formula	symmetry	functional	remark	result	measured
orthorhombic Co3Ag3Ga2	Pmmm	MACE-MPA-0 (machine-learned potential)	-	G_Hill 36.93 GPa; modulus of elasticity (Hill average) 97.70 GPa	-
monoclinic TiTa7	P2/m	EAM (force field)	-	G_Hill 63.60 GPa; modulus of elasticity (Hill average) 170.3 GPa; Poisson's ratio νH in the Hill approximation 0.339; longitudinal wave speed cL in a polycrystal 4.149 km/s; transverse sound velocity vt of the polycrystalline aggregate 2.047 km/s; Debye temperature from elastic wave velocities 261.2 K	-
trigonal YLuAl2O6	P-3m1	MACE-MPA-0 (machine-learned potential)	-	G_Hill 84.77 GPa; modulus of elasticity (Hill average) 218.4 GPa; elastic stiffness constant C11 241.6 GPa; elastic stiffness constant C12 115.8 GPa; elastic stiffness constant C13 142.2 GPa; elastic stiffness constant C33 273.9 GPa	-
fcc Cu	-	PET-MAD-S 1.6 (machine-learned potential)	-	G_Hill 44.26 GPa; modulus of elasticity (Hill average) 119.4 GPa; elastic stiffness constant C11 164.2 GPa; elastic stiffness constant C12 115.8 GPa; elastic stiffness constant C44 66.27 GPa; Poisson's ratio νH in the Hill approximation 0.349	shear modulus 45 GPa (291 K), Young's modulus 117 GPa (hard temper), C11 170 GPa (fcc, single crystal, listed beside 0 K calculations), C12 121 GPa (fcc, single crystal), C44 75.6 GPa (fcc, single crystal, 298 K), Poisson's ratio 0.34 (polycrystal, 295 K)
GeSi2	I-4m2	r2SCAN	-	G_Hill 66.48 GPa; modulus of elasticity (Hill average) 159.4 GPa; elastic stiffness constant C11 185.1 GPa; elastic stiffness constant C12 25.47 GPa; elastic stiffness constant C13 54.61 GPa	-
monoclinic In2AlPSb2	Cm	PET-OMAD-S (machine-learned potential)	-	G_Hill 21.50 GPa; modulus of elasticity (Hill average) 56.61 GPa	-
trigonal Zn2SSe	P3m1	Stillinger-Weber (force field)	-	G_Hill 30.43 GPa; modulus of elasticity (Hill average) 81.17 GPa; elastic stiffness constant C11 124.1 GPa; elastic stiffness constant C12 61.80 GPa; elastic stiffness constant C13 57.82 GPa; elastic stiffness constant C33 128.7 GPa	-
K3Ta2NbO9	P4/mmm	PBEsol	-	G_Hill 125.8 GPa; modulus of elasticity (Hill average) 311.6 GPa; elastic stiffness constant C11 442.1 GPa; elastic stiffness constant C12 77.32 GPa; elastic stiffness constant C13 77.26 GPa	-
orthorhombic Al2SiO5	Cmcm	PET-MAD-S 1.6+D3(BJ) (machine-learned potential)	-	G_Hill 130.5 GPa; modulus of elasticity (Hill average) 329.1 GPa; energy relative to the P-1 phase 112.9 meV atom⁻¹	Al2SiO5 (sillimanite, Pnma): shear modulus 92.86 GPa (single crystal, 298 K, Hill average from single-crystal elastic constants, Brillouin scattering), Young's modulus 236 GPa (single crystal, isotropic average)
MgAl2O4 spinel	Fd-3m	PBEsol	-	G_Hill 98.45 GPa; modulus of elasticity (Hill average) 252.2 GPa; elastic stiffness constant C11 267.9 GPa; elastic stiffness constant C12 154.1 GPa; elastic stiffness constant C44 142.1 GPa	shear modulus 108 GPa (spinel, single crystal, 298 K, Hill average from single-crystal elastic constants), Young's modulus 280 GPa (ceramic, 298 K, extrapolated to zero porosity), C11 292.2 GPa (spinel, single crystal), C12 155.4 GPa (cubic, single crystal, 298 K), C44 154.8 GPa (spinel, single crystal, 298 K, adiabatic, synthetic crystal, ultrasonic pulse-echo-overlap)
Zn4GeSiO8	I-4	SevenNet-l3i5 (machine-learned potential)	-	G_Hill 41.78 GPa; modulus of elasticity (Hill average) 112.8 GPa; elastic stiffness constant C11 156.7 GPa; elastic stiffness constant C12 109.9 GPa; elastic stiffness constant C13 107.3 GPa; elastic stiffness constant C33 165.5 GPa	-
monoclinic Al6PAs5	Cm	GFN1-xTB (tight binding)	-	G_Hill 29.27 GPa; modulus of elasticity (Hill average) 76.80 GPa; Poisson's ratio νH in the Hill approximation 0.312; HV (empirical estimate) 4.420 GPa; longitudinal wave speed cL in a polycrystal 5.425 km/s; transverse sound velocity vt of the polycrystalline aggregate 2.837 km/s	-
monoclinic Ti3VNi2Al6	P2/m	PET-OMat-S (machine-learned potential)	-	G_Hill 58.01 GPa; modulus of elasticity (Hill average) 151.1 GPa	-
TiTaGeSi3	C2	SevenNet-l3i5 (machine-learned potential)	-	G_Hill 76.50 GPa; modulus of elasticity (Hill average) 195.3 GPa	-
Mg3Zn2Se5	Immm	MACE-MPA-0 (machine-learned potential)	-	G_Hill 35.95 GPa; modulus of elasticity (Hill average) 91.14 GPa; Poisson's ratio νH in the Hill approximation 0.268; longitudinal wave speed cL in a polycrystal 4.801 km/s; transverse sound velocity vt of the polycrystalline aggregate 2.704 km/s; Debye temperature from elastic wave velocities 328.8 K	-
In3Ga3Al2P8	P3m1	PET-OMat-S (machine-learned potential)	-	G_Hill 39.05 GPa; modulus of elasticity (Hill average) 98.55 GPa; elastic stiffness constant C11 122.6 GPa; elastic stiffness constant C12 45.64 GPa; elastic stiffness constant C13 34.07 GPa; elastic stiffness constant C33 148.1 GPa	-
tetragonal Bi2TiCrO8	I-4	PET-MAD-S 1.6 (machine-learned potential)	-	G_Hill 42.05 GPa; modulus of elasticity (Hill average) 113.3 GPa; Poisson's ratio νH in the Hill approximation 0.347; longitudinal wave speed cL in a polycrystal 5.068 km/s; transverse sound velocity vt of the polycrystalline aggregate 2.452 km/s; Debye temperature from elastic wave velocities 350.9 K	-
cubic HAlO2	Pa-3	PET-OMat-S+D3(BJ) (machine-learned potential)	-	G_Hill 145.6 GPa; modulus of elasticity (Hill average) 356.4 GPa; elastic stiffness constant C11 436.0 GPa; elastic stiffness constant C12 104.3 GPa; elastic stiffness constant C44 133.5 GPa; Poisson's ratio νH in the Hill approximation 0.224	HAlO2 (Pmn21): shear modulus 145.2 GPa (single crystal, Brillouin scattering)
cubic GeTe	Fm-3m	PET-MAD-S 1.6 (machine-learned potential)	-	G_Hill 37.14 GPa; modulus of elasticity (Hill average) 89.05 GPa; elastic stiffness constant C11 147.2 GPa; elastic stiffness constant C12 0.33 GPa; elastic stiffness constant C44 22.65 GPa; Poisson's ratio νH in the Hill approximation 0.199	GeTe (R3m): shear modulus 23.4 GPa (ultrasonic pulse-echo time of flight), Young's modulus 50.9 GPa (resonant ultrasound spectroscopy at room temperature), Poisson's ratio 0.27 (resonant ultrasound spectroscopy at room temperature)
omega-phase Ti	-	MEAM (force field)	-	G_Hill 34.86 GPa; modulus of elasticity (Hill average) 94.19 GPa; energy with respect to the hexagonal close-packed structure 143.6 meV atom⁻¹; Poisson's ratio νH in the Hill approximation 0.351; longitudinal wave speed cL in a polycrystal 5.821 km/s; transverse sound velocity vt of the polycrystalline aggregate 2.790 km/s	shear modulus 60 GPa (polycrystal, resonant ultrasound), Young's modulus 152 GPa (polycrystal, resonant ultrasound); Ti (P63/mmc): Poisson's ratio 0.321 (293 K), longitudinal speed of sound 6070 m/s (298 K), transverse speed of sound 3125 m/s (298 K)
orthorhombic TiVGe2	Pmm2	SevenNet-0 (machine-learned potential)	doubtful: it relaxed to a cell whose proportions differ from the given one's by over 8%	G_Hill 29.13 GPa; modulus of elasticity (Hill average) 80.70 GPa; Poisson's ratio νH in the Hill approximation 0.385; longitudinal wave speed cL in a polycrystal 4.938 km/s; transverse sound velocity vt of the polycrystalline aggregate 2.133 km/s; Debye temperature from elastic wave velocities 285.8 K	-
rhombohedral Ga4P2AsSb	R3m	MACE-MPA-0 (machine-learned potential)	-	G_Hill 32.89 GPa; modulus of elasticity (Hill average) 84.12 GPa; elastic stiffness constant C11 108.5 GPa; elastic stiffness constant C12 39.69 GPa; elastic stiffness constant C13 37.32 GPa; elastic stiffness constant C33 125.5 GPa	-
GeTiO3	Pm-3m	MACE-MPA-0 (machine-learned potential)	-	G_Hill 59.94 GPa; modulus of elasticity (Hill average) 159.5 GPa; elastic stiffness constant C11 271.9 GPa; elastic stiffness constant C12 99.64 GPa; elastic stiffness constant C44 46.86 GPa; Poisson's ratio νH in the Hill approximation 0.331	-
wurtzite InSb	-	MACE-MPA-0+D3(BJ) (machine-learned potential)	-	G_Hill 17.65 GPa; modulus of elasticity (Hill average) 46.73 GPa; elastic stiffness constant C11 68.61 GPa; elastic stiffness constant C12 38.83 GPa; elastic stiffness constant C13 25.10 GPa; elastic stiffness constant C33 81.76 GPa	InSb (F-43m): shear modulus 22.1 GPa (isotropic average of measured elastic constants); InSb (zincblende, F-43m): Young's modulus 61.9 GPa (isotropic polycrystal average)
tetragonal CdAl7	P4/mmm	PET-OMat-S (machine-learned potential)	-	G_Hill 18.50 GPa; modulus of elasticity (Hill average) 50.99 GPa; elastic stiffness constant C11 92.00 GPa; elastic stiffness constant C12 63.41 GPa; elastic stiffness constant C13 54.45 GPa; elastic stiffness constant C33 100.6 GPa	-
monoclinic HgMg7S6Se2	Cm	SevenNet-l3i5+D3(BJ) (machine-learned potential)	-	G_Hill 15.93 GPa; modulus of elasticity (Hill average) 43.63 GPa	-
orthorhombic TiMnCo	Imma	SevenNet-0 (machine-learned potential)	-	G_Hill 46.36 GPa; modulus of elasticity (Hill average) 126.5 GPa	-
cubic SnOS	P213	PBE	doubtful	G_Hill 11.64 GPa; modulus of elasticity (Hill average) 33.46 GPa; elastic stiffness constant C11 103.8 GPa; elastic stiffness constant C12 81.71 GPa; elastic stiffness constant C44 12.07 GPa; Poisson's ratio νH in the Hill approximation 0.437	-
rhombohedral Co4InGe3	R3	MACE-MPA-0 (machine-learned potential)	-	G_Hill 60.68 GPa; modulus of elasticity (Hill average) 158.9 GPa; elastic stiffness constant C11 235.6 GPa; elastic stiffness constant C12 102.7 GPa; elastic stiffness constant C13 90.75 GPa; elastic stiffness constant C33 214.8 GPa	-
BN	P-6m2	GFN1-xTB (tight binding)	-	G_Hill 78.64 GPa; modulus of elasticity (Hill average) 195.1 GPa; elastic stiffness constant C11 837.4 GPa; elastic stiffness constant C12 238.8 GPa; elastic stiffness constant C13 0.90 GPa; elastic stiffness constant C33 9.89 GPa	BN (cubic, F-43m): shear modulus 409 GPa (isotropic average); BN (α, P63/mmc): Young's modulus 33.73 GPa (ceramic, 298 K, hot-pressed, perpendicular to pressing direction)
HgSiO3	R32	SevenNet-l3i5 (machine-learned potential)	-	G_Hill 19.91 GPa; modulus of elasticity (Hill average) 57.47 GPa; elastic stiffness constant C11 217.1 GPa; elastic stiffness constant C12 205.8 GPa; elastic stiffness constant C13 97.35 GPa; elastic stiffness constant C33 280.9 GPa	-
orthorhombic SrPbTi2O6	Pmm2	MACE-MPA-0 (machine-learned potential)	-	G_Hill 37.24 GPa; modulus of elasticity (Hill average) 91.53 GPa; Poisson's ratio νH in the Hill approximation 0.229; longitudinal wave speed cL in a polycrystal 4.293 km/s; transverse sound velocity vt of the polycrystalline aggregate 2.546 km/s; Debye temperature from elastic wave velocities 347.8 K	-